According to DFT-PBE, a (111) slab of cubic potassium sulfide (K2S) [Fm-3m] (8.6 Å thin film) has an electron affinity (EA) of 1.2 eV.
According to MACE-MPA-0 (machine-learned potential), monoclinic Li2ZnGe2O6 [P2] has a volume per atom of 15 Å³ per atom.
According to MACE-MPA-0 (machine-learned potential), the point defect Y_Hf (site 2 of 2) in orthorhombic ordered Hf0.75Zr0.25O2 [Pmm2] (1 in every 6 substituted) has a substitutional energy of 2.1 eV.
According to PET-OMAD-S (machine-learned potential), trigonal InGaAsSb [P3m1] has a volume per atom of 29 Å³ per atom.
At the DFT-PBEsol level, vanadium substituting for Mo in cubic MoCoSi [F-43m] (1 in every 8 substituted) shows a cell spin magnetic moment of 3.471 μ_B and a highest spin magnetic moment among all atomic sites of 0.257 μ_B.
According to r2SCAN+D3(BJ)-ATM, monoclinic WSSe [Pm] has a calculated largest energy gap near the Fermi level of 1.030 eV and a calculated ε(lowest unoccupied) − ε(highest occupied) of 1.030 eV. Experimentally, WSSe (P3m1) has an optical gap of 1.9 eV (film, 1 layer, 0 K, photoluminescence).
According to DFT-PBEsol, the point defect Ge_Sn (3-fold site) in rhombohedral MgAu2PbSn2 [R3m] (12.5% Ge-doped) has a DOS near E_F (about ±0.4 eV) of 0.399 states/eV per atom.
According to DFT-PBE, the (001) surface of NiB [Cmcm] (5.9 Å film) (remark: doubtful: it includes the strain energy of another functional's geometry) has a surface energy per unit area of 2.4 J/m2.
At the DFT (LDA) level, the point defect In_Cd in rock-salt cadmium oxide (6.25% In-doped) shows a DOS near E_F (about ±0.4 eV) of 0.038 states/eV per atom.
According to DFT-PBEsol, a (100) slab of orthorhombic tungsten phosphide (5.7 Å thin film) has a surface energy per unit area of 2.5 J/m2.
At the DFT-PBEsol level, a neutral Pt vacancy (next to 2 Pt, 6 Si and 2 Ti) in TiPtSi2 [Pm] (32-atom cell) shows an average outward movement of the atoms coordinating the defect site of -0.071 Å and a largest displacement of a host atom of 0.245 Å.
According to DFT-PBE, a (110) slab of chalcopyrite silver gallium sulfide (5.9 Å thin film) has an E_vac − E_VBM of 6.0 eV.
According to vdW-DF2, a (11-20) slab of trigonal LaY [P3m1] (7.4 Å thin film) has a DOS near E_F (about ±0.2 eV) of 1.801 states/eV per atom.
According to r2SCAN+rVV10, a sheet of Sb2S2BrI [Pmn21] (2 layers) has an electron affinity (EA) of 3.9 eV.
According to DFT-r2SCAN, the point defect P_As (site 1 of 2) in monoclinic In2Al2AsSb3 [Pm] (1 in every 4 substituted) has a substitutional energy of 0.1 eV.
According to SevenNet-0 (machine-learned potential), the point defect Pb_Al in calcite-type aluminum orthoborate (1 in every 8 substituted) has a substitutional energy of 6.5 eV.
According to DFT (LDA), a (110) slab of cubic lithium arsenide (Li3As) [Fm-3m] (10.8 Å thin film) (remark: doubtful: it includes the strain energy of another functional's geometry) has a surface energy per unit area of 0.8 J/m2.
At the DFT-PBE level, a (110) slab of tetragonal TiNi2AuZn2 [P4mm] (6.3 Å thin film) shows a DOS near E_F (about ±0.2 eV) of 0.665 states/eV per atom.
At the DFT-r2SCAN level, a (100) slab of orthorhombic Nb2CN [Imm2] (4.5 Å thin film) shows an avg. NN distance r_NN of 2.095 Å, a film thickness (nucleus to nucleus) of 2.776 Å and a closest atom–atom distance of 2.023 Å.
At the DFT-PBEsol level, a (010) slab of orthorhombic CoNiSi2 [Pmc21] (5.8 Å thin film) shows a surface energy per unit area of 3.3 J/m2.
According to DFT-r2SCAN, the (010) surface of InScAl2O6 [P21/c] (7.7 Å film) (remark: doubtful: it includes the strain energy of another functional's geometry) has a surface energy per unit area of 1.3 J/m2.
At the HSE06@PBE level, a (100) slab of gamma-TaNO (6.2 Å thin film) shows an E_vac − E_VBM of 8.1 eV.
According to PBE+D3(BJ), the neutral point defect Se_S (site 1 of 2) in trigonal In4TeSe2S [P3m1] (supercell of 48 atoms) has an average outward movement of the atoms coordinating the defect site of 0.056 Å and a largest displacement of a host atom of 0.058 Å.
At the DFT-PBEsol level, a (100) slab of monoclinic InCu3O2 [P2] (4.6 Å thin film) (remark: doubtful: it includes the strain energy of another functional's geometry) shows a surface energy per unit area of 0.6 J/m2.
According to DFT-PBEsol, a freestanding sheet of lead chloride iodide (PbICl) (remark: doubtful: the cell and its end members may not have kept one structure) has an enthalpy of mixing from the two-dimensional end members PbI2 and PbCl2 of the same structure type of 4.844 meV per atom.
At the DFT-PBE level, the (111) surface of Al3Ni [Pm-3m] (11.1 Å film) shows an avg. NN distance r_NN of 2.608 Å, a film thickness (nucleus to nucleus) of 8.963 Å and a closest atom–atom distance of 2.527 Å.
At the DFT (LDA) level, Ga2Te2S [Cc] (remark: doubtful: it includes the strain energy of another functional's geometry) shows an excess enthalpy over a mechanical mixture of Cc Ga2S3 and Cc Ga2Te3 of 27.05 meV per atom.
At the r2SCAN+D3(BJ) level, a freestanding sheet of monoclinic ordered WS1.5Se0.5 [Pm] (1-layer slab) shows a cleaving energy of 0.5 J/m2.
At the DFT-PBE level, a (110) slab of C49-titanium disilicide (10.3 Å thin film) shows a DOS near E_F (about ±0.2 eV) of 0.458 states/eV per atom.
According to DFT-PBEsol, Mg3Si2GeN3P3 [P31m] has a volume per atom of 16 Å³ per atom.
According to DFT (LDA), a (111) slab of vacancy-ordered double perovskite rubidium hexabromostannate [Fm-3m] (12.7 Å thin film) has an E_vac − E_VBM of 6.6 eV.
According to DFT-r2SCAN, tetragonal Mo2Co2Ni [I4/mmm] has a DOS near E_F (about ±0.4 eV) of 0.829 states/eV per atom, a spin polarization P close to the Fermi level of -35.29 % and a highest spin magnetic moment among all atomic sites of 1.764 μ_B.